* SrNi₂TeO₆ [R3, #146], neutral interstitial Cu, 40 atoms/cell: r2SCAN+rVV10 calculated widest gap in the density of states around E_F 0.341 eV, calculated energy of the lowest unoccupied state relative to the highest occupied state 0.281 eV
* potassium mercury tin selenide (K₂HgSnSe₄) [I-42m, #121], Bi-on-Hg substitution, 1 in every 4 substituted: HSE calculated widest gap in the density of states around E_F 1.833 eV [measured: undoped K2HgSnSe4 (tetragonal): band gap 2.01 eV]
* MgTe [R-3m], Cd substituting for Mg, 1 in 14: HSE06+D3(BJ) calculated widest gap in the density of states around E_F 2.460 eV, calculated energy of the lowest unoccupied state relative to the highest occupied state 2.460 eV [measured: undoped MgTe (F-43m): band gap 3.5 eV (quoted in the Experimental column of Table 1)]
* perovskite ZnGeO₃ [Pnma, #62], Pb-on-Ge substitution, 1 in every 8 substituted: GGA-PBEsol calculated widest gap in the density of states around E_F 1.400 eV, calculated energy of the lowest unoccupied state relative to the highest occupied state 1.400 eV
* CuB₂C₈N₈, neutral C vacancy (site 1 of 3) in a sheet, 19 atoms/cell: HISS calculated widest gap in the density of states around E_F 5.415 eV, calculated energy of the lowest unoccupied state relative to the highest occupied state 5.415 eV, total magnetic moment per cell 3 μB, maximum site-projected spin moment 1.175 μB
* ordered BeHg₀.₅Zn₁.₅Te₃ [Cm, #8], Bi-on-Te substitution (site 6 of 6), 1 in every 18 substituted: LDA calculated widest gap in the density of states around E_F 0.801 eV, calculated energy of the lowest unoccupied state relative to the highest occupied state 0.000 eV
* hafnium zirconium platinum sulfide (HfZrPtS₆) [P3m1, #156], N-on-S substitution (site 5 of 6), 1 in every 24 substituted: HISS calculated widest gap in the density of states around E_F 1.675 eV, calculated energy of the lowest unoccupied state relative to the highest occupied state 1.675 eV, total magnetic moment per cell 1 μB, maximum site-projected spin moment 0.830 μB
* ordered Hf₀.₅Ti₁.₅SiC₃ [P3m1, #156], neutral Si-on-Ti antisite (site 3 of 3), 48 atoms/cell: HSE12s calculated widest gap in the density of states around E_F 1.689 eV, calculated energy of the lowest unoccupied state relative to the highest occupied state 1.689 eV
* ordered Hf₀.₅Zr₀.₅OSe [Pmm2, #25], neutral Zr-on-Hf antisite, 24 atoms/cell: HSE06@PBE calculated widest gap in the density of states around E_F 1.799 eV, calculated energy of the lowest unoccupied state relative to the highest occupied state 1.799 eV
* magnesium scandium hafnium oxide (MgSc₂HfO₆) [R3, #146], neutral Sc interstitial, 40 atoms/cell: PBEsol0 calculated widest gap in the density of states around E_F 4.917 eV, calculated energy of the lowest unoccupied state relative to the highest occupied state 0.000 eV, total magnetic moment per cell 1 μB, maximum site-projected spin moment 0.163 μB
* RbScTe2 [R3m], Se substituting for Te (site 2 of 2), 1 in 14: HSE calculated widest gap in the density of states around E_F 1.765 eV, calculated energy of the lowest unoccupied state relative to the highest occupied state 1.765 eV
* yttrium scandium nitride (YScN₂) [Pmm2, #25]: HSE calculated widest gap in the density of states around E_F 1.023 eV, calculated energy of the lowest unoccupied state relative to the highest occupied state 1.023 eV
* InAl₅P₂Sb₄ [P1, #1], neutral P-on-Al antisite (site 5 of 5), 36 atoms/cell: HSE calculated widest gap in the density of states around E_F 1.096 eV, calculated energy of the lowest unoccupied state relative to the highest occupied state 1.096 eV
* stannite Cu₂CdSnSe₄, Ti-on-Sn substitution, 1 in every 4 substituted: HSE12s calculated widest gap in the density of states around E_F 1.257 eV, calculated energy of the lowest unoccupied state relative to the highest occupied state 1.257 eV [measured: undoped Cu2CdSnSe4 (tetragonal, I-42m): band gap 0.96 eV]
* Al8PAs5Sb2 [Cm], neutral Al vacancy (site 1 of 8), 32-atom cell: TPSSh calculated widest gap in the density of states around E_F 0.783 eV, calculated energy of the lowest unoccupied state relative to the highest occupied state 0.000 eV, maximum site-projected spin moment 0.107 μB
* ordered HfS₁.₅Se₀.₅ [Pm, #6], neutral S interstitial, 24 atoms/cell: r2SCAN+D3(BJ)-ATM calculated widest gap in the density of states around E_F 1.115 eV, calculated energy of the lowest unoccupied state relative to the highest occupied state 1.115 eV
* ordered WSe₁.₅Te₀.₅ [P1, #1], Bi-on-Se substitution (site 5 of 6), 1 in every 12 substituted: optB88-vdW calculated widest gap in the density of states around E_F 0.681 eV, calculated energy of the lowest unoccupied state relative to the highest occupied state 0.000 eV
* Rb₂TeBr₄I₂ [I4/m, #87], neutral Te vacancy, 36 atoms/cell: HISS calculated widest gap in the density of states around E_F 2.058 eV, calculated energy of the lowest unoccupied state relative to the highest occupied state 2.058 eV
* ordered ZnSe₀.₅Te₀.₅ [Pmm2, #25]: HSE calculated widest gap in the density of states around E_F 1.741 eV, calculated energy of the lowest unoccupied state relative to the highest occupied state 1.741 eV [measured: ZnSe0.5Te0.5 (alloy, F-43m): band gap 2.12 eV]
* cesium sodium mercury sulfide (CsNaHgS₂) [Cmme, #67]: LDA calculated widest gap in the density of states around E_F 2.174 eV, calculated energy of the lowest unoccupied state relative to the highest occupied state 2.174 eV
* CdZn₂SSe₂ [I-4m2, #119]: r²SCAN calculated widest gap in the density of states around E_F 1.611 eV, calculated energy of the lowest unoccupied state relative to the highest occupied state 1.611 eV
* francium cadmium telluride (Fr₂CdTe₂) [Ibam, #72], Se-on-Te substitution, 1 in every 12 substituted: DD-r2SCANH calculated widest gap in the density of states around E_F 3.012 eV, calculated energy of the lowest unoccupied state relative to the highest occupied state 3.012 eV
* Ga2AlAs3 [Cc], neutral Al interstitial, 48-atom cell: r²SCAN calculated widest gap in the density of states around E_F 0.655 eV, calculated energy of the lowest unoccupied state relative to the highest occupied state 0.000 eV
* ScSi₂NbO₈ [I-4, #82], Bi-on-Si substitution (site 2 of 2), 1 in every 4 substituted: HSE calculated widest gap in the density of states around E_F 2.308 eV, calculated energy of the lowest unoccupied state relative to the highest occupied state 0.688 eV, total magnetic moment per cell 1 μB, maximum site-projected spin moment 0.209 μB
* ordered MoS₁.₅Te₀.₅ [Pmm2, #25]: HSE calculated widest gap in the density of states around E_F 0.762 eV, calculated energy of the lowest unoccupied state relative to the highest occupied state 0.762 eV
* ordered In₀.₂₅Al₀.₇₅N [Amm2, #38], neutral N vacancy (next to 3 Al and 1 In), 32 atoms/cell: HSE calculated widest gap in the density of states around E_F 2.132 eV, calculated energy of the lowest unoccupied state relative to the highest occupied state 0.361 eV, total magnetic moment per cell 1 μB, maximum site-projected spin moment 0.094 μB
* Na₃NbS₂Se₂ [Fmm2, #42], neutral Nb vacancy, 32 atoms/cell: r²SCAN calculated widest gap in the density of states around E_F 0.726 eV, calculated energy of the lowest unoccupied state relative to the highest occupied state 0.726 eV
* lithium gold oxide (Li₅AuO₄) [C2/m, #12], P-on-O substitution, 1 in every 16 substituted: HSE calculated widest gap in the density of states around E_F 1.628 eV, calculated energy of the lowest unoccupied state relative to the highest occupied state 1.628 eV, total magnetic moment per cell 1 μB, maximum site-projected spin moment 0.412 μB
* ordered Sc₀.₅Al₀.₅N [Pmc2₁, #26], Fe-on-Al substitution, 1 in every 8 substituted: HSE calculated widest gap in the density of states around E_F 2.042 eV, calculated energy of the lowest unoccupied state relative to the highest occupied state 2.042 eV, total magnetic moment per cell 5 μB, maximum site-projected spin moment 3.836 μB
* chalcopyrite AgGaSe₂, Fe-on-Ga substitution, with 25% iron: r²SCAN calculated widest gap in the density of states around E_F 0.355 eV, calculated energy of the lowest unoccupied state relative to the highest occupied state 0.355 eV [measured: undoped AgGaSe2 (chalcopyrite, I-42d): band gap 1.83 eV (300 K)]
* Al₄CO₄ [Cmc2₁, #36]: r2SCANh calculated widest gap in the density of states around E_F 5.059 eV, calculated energy of the lowest unoccupied state relative to the highest occupied state 5.059 eV
* ordered Sc₀.₇₅Ga₀.₂₅N [C2/m, #12], neutral N vacancy (next to 2 Ga and 4 Sc), 32 atoms/cell: HSE (remark: doubtful) calculated widest gap in the density of states around E_F 0.730 eV